Simulation summary

According to PBE, rock-salt InN (remark: without LO-TO splitting) has an ω_max(Γ) of 251 cm^-1. Experimentally, InN (F-43m) has a highest zone-centre phonon of 457 cm⁻¹ (film, Raman scattering).
At the LDA level, monoclinic RuFeTe4 in P2/m (remark: without LO-TO splitting) shows an ω_max(Γ) of 280 cm^-1.
At the PBEsol level, rhombohedral YAlN2 in R-3m (remark: without LO-TO splitting) shows an ω_max(Γ) of 622 cm^-1.
According to LDA, an ultrathin sheet of PtAsF (+1.5% in-plane uniaxial strain perpendicular to the shortest lattice vector) (remark: without LO-TO splitting) has an ω_max(Γ) of 347 cm^-1.
According to LDA, an ultrathin sheet of Bi2SeTe2 (remark: without LO-TO splitting) has an ω_max(Γ) of 168 cm^-1.
According to PBEsol, cubic ordered Ba0.5Sr0.5Hf0.5Ti0.5O3 in F-43m (remark: without LO-TO splitting) has an ω_max(Γ) of 815 cm^-1.
At the PBE level, orthorhombic ScNbN2O in Cmmm (under uniaxial strain of +1% in the [010] direction) (remark: without LO-TO splitting) shows an ω_max(Γ) of 823 cm^-1.
According to PET-OMat-S (machine-learned potential), trigonal ordered HgS0.5Te0.5 in P3m1 (remark: without LO-TO splitting) has an ω_max(Γ) of 218 cm^-1.
According to MACE-MPA-0 (machine-learned potential), tetragonal InFeSe2 in I4/mcm (remark: without LO-TO splitting) has an ω_max(Γ) of 277 cm^-1.
According to SevenNet-0 (machine-learned potential), hexagonal K5NaS3 in P-62m (remark: without LO-TO splitting) has an ω_max(Γ) of 265 cm^-1.
At the PBE level, tetragonal YCd4BiO4 in P4/mmm (remark: without LO-TO splitting) shows an ω_max(Γ) of 445 cm^-1.
At the MACE-MPA-0+D3(BJ) (machine-learned potential) level, trigonal ordered MoSe1.5Te0.5 in P3m1 (under uniaxial strain of -0.5% in the [11-20] direction) (remark: without LO-TO splitting) shows an ω_max(Γ) of 330 cm^-1.
According to PET-OMat-S (machine-learned potential), monoclinic Ag6GeCrS8 in Pm (remark: without LO-TO splitting) has an ω_max(Γ) of 457 cm^-1.
According to PET-OMat-S (machine-learned potential), monoclinic TiNb5 in P2/m (remark: without LO-TO splitting) has an ω_max(Γ) of 177 cm^-1.
According to PET-OMAD-S (machine-learned potential), rhombohedral ordered Cd0.75Hg0.25S0.375Se0.625 in R3m (remark: without LO-TO splitting) has an ω_max(Γ) of 234 cm^-1.
At the r2SCAN level, tetragonal RuAl2 in I4/mmm (remark: without LO-TO splitting) shows an ω_max(Γ) of 456 cm^-1.
According to PBE, trigonal Al3As2Sb in P3m1 ((11-20)-plane biaxial strain: -1.5%) (remark: without LO-TO splitting) has an ω_max(Γ) of 369 cm^-1.
At the SevenNet-l3i5 (machine-learned potential) level, TiSiC2 in P63mc (-3% uniaxial strain along [1-100]) (remark: without LO-TO splitting) shows an ω_max(Γ) of 787 cm^-1.
At the PET-OMat-S (machine-learned potential) level, tetragonal FeCo2Ni in P4/mmm (remark: without LO-TO splitting) shows an ω_max(Γ) of 275 cm^-1.
At the SevenNet-l3i5 (machine-learned potential) level, wurtzite CdSe in P6_3mc (remark: without LO-TO splitting) shows an ω_max(Γ) of 171 cm^-1.
According to Stillinger-Weber (force field), zinc-blende HgSe in F-43m (0.5 GPa) (remark: without LO-TO splitting) has an ω_max(Γ) of 218 cm^-1. Measurements on HgSe (F-43m) at ambient pressure find a highest zone-centre phonon of 132 cm⁻¹ (far-infrared reflectivity).
According to PBE+D3, trigonal CaCd2As2 in P-3m1 (remark: without LO-TO splitting) has an ω_max(Γ) of 194 cm^-1.
According to PET-OMAD-S (machine-learned potential), cubic SrTiO3 in Pm-3m (-1% uniaxial strain along [001]) (remark: without LO-TO splitting) has an ω_max(Γ) of 538 cm^-1. In experiments on unstrained SrTiO3 (cubic perovskite, Pm-3m), the highest zone-centre phonon is 546 cm⁻¹ (earlier experimental reports).
At the SevenNet-l3i5 (machine-learned potential) level, tetragonal Sr2ZrPbO6 in P4/mmm (remark: without LO-TO splitting) shows an ω_max(Γ) of 692 cm^-1.